Simulation summary

rock-salt indium(III) nitride / PW91 / atomic volume 12.9 Å3/atom [experimental value: InN (P63mc): volume 15.39 Å³/atom (diffraction)]
AgLaO6Ti2 in No. 123 / GGA-PBE / lattice constant a 3.893 angstrom / length of lattice vector c 7.908 angstrom / density 6.074 g/cm3 / avg. NN distance rNN 2.103 angstrom